Calculated properties

monoclinic HfSSe [C2/m]
functional: r2SCAN+D3(BJ)
atomic volume: 23.7 Å^3/atom

Ba2HfGeO6 [P4/mmm], -1% uniaxial strain along [100]
functional: PBEsol
atomic volume: 13.1 Å^3/atom

orthorhombic ZnCu2SiS2Se2 [Fmm2]
functional: HSE06
d_max from Zn to its first coordination shell: 2.463 Å

ZnSiO3 [R32], -0.5% biaxial strain in the (0001) plane
functional: PBEsol
static dielectric constant ε0: 16.5

tetragonal TaAlPb2O6 [P4/mmm], on the lattice of Pb2FeTaO6
functional: MS2
median of the optical transition energies: 6.033 eV

orthorhombic Au2V [Cmcm], -1.5% biaxial strain in the (001) plane
functional: r²SCAN
net magnetic moment μ: 0.00 μ_B/atom

orthorhombic ZnPd3Ca4 [Pmm2]
functional: PBEsol
average DOS within approximately ±0.2 eV of the Fermi level: 0.487 states/eV per atom

cubic Ni5Ti [F-43m]
functional: HSE06
average DOS within approximately ±0.2 eV of the Fermi level: 0.544 states/eV per atom

cubic Pt6Hf2C [Fm-3m]
functional: PET-OMat-S (machine-learned potential)
atomic volume: 15.7 Å^3/atom

monoclinic ordered In0.2Ga0.2Al0.6Sb [Cm]
functional: r²SCAN
heat of formation: -0.24 eV atom⁻¹

tetragonal Na2CsAsSe4 [I-42m]
functional: PBEsol
G_Hill: 6.58 GPa
aggregate Young's modulus Y (VRH): 17.72 GPa
elastic constant C11: 39.21 GPa
elastic constant C12: 18.34 GPa
elastic constant C13: 11.17 GPa

tetragonal NiPt2Co3Pd2 [I-4m2]
functional: r²SCAN
remark: doubtful: the cells may differ in a second way, such as a distortion that only some of them made, so their differences needn't come from the stated change
average DOS within approximately ±0.2 eV of the Fermi level: 1.014 states/eV per atom

tetragonal Nb5Se2 [I4/mmm], on the lattice of Nb5Te2
functional: r2SCAN+D3(BJ)
average DOS within approximately ±0.2 eV of the Fermi level: 0.830 states/eV per atom

tetragonal Ac2MgO4 [I4/mmm]
functional: r2SCAN+SOC
computed direct band gap: 2.996 eV

monoclinic NbMo2Te6 [C2/m]
functional: rev-vdW-DF2
mean Nb-site bond distance (CN = 6): 2.782 Å

wurtzite ZnS [P63mc], started as wurtzite
functional: r²SCAN
computed bandgap energy: 2.78 eV
measured: band gap 3.91 eV (2H, 2 K, gap at Gamma)

orthorhombic WTe3 [Cmcm]
functional: r2SCAN+rVV10
atomic volume: 25.7 Å^3/atom

monoclinic VSeS [Pm], spins alternating (010) planes
functional: r2SCAN+D3(BJ)
average DOS within approximately ±0.4 eV of the Fermi level: 0.541 states/eV per atom
largest single-site spin moment (m_max): 0.902 μ_B

trigonal V6O [P-31m]
functional: SCAN
average DOS within approximately ±0.2 eV of the Fermi level: 1.349 states/eV per atom

monoclinic Y5Se7 [C2/m], on the lattice of Y5S7
functional: r²SCAN
mean nearest-neighbour distance: 2.728 Å
mean first-shell distance at the Se site: 2.789 Å

tetragonal BiMnRb [P4/nmm]
functional: PBEsol
remark: not the ground state
atomic volume: 32.7 Å^3/atom

Sc4Ag2AuAl [R-3m]
functional: r²SCAN
ρ_calc: 6.526 g/cm^3
mean nearest-neighbour distance: 2.886 Å
unit-cell edge length a: 4.810 Å
lattice parameter c: 23.60 Å
mean Au-site bond distance (CN = 8): 2.913 Å

MoO3-II [P21/m], -3% uniaxial strain along [100]
functional: M08-SO
computed bandgap energy: 5.62 eV
measured: unstrained MoO3 (orthorhombic alpha-MoO3, Pnma): band gap 3.2 eV

Sc4MoIr3 [I4/mmm]
functional: PBEsol
remark: doubtful
net magnetic moment μ: 0.09 μ_B/atom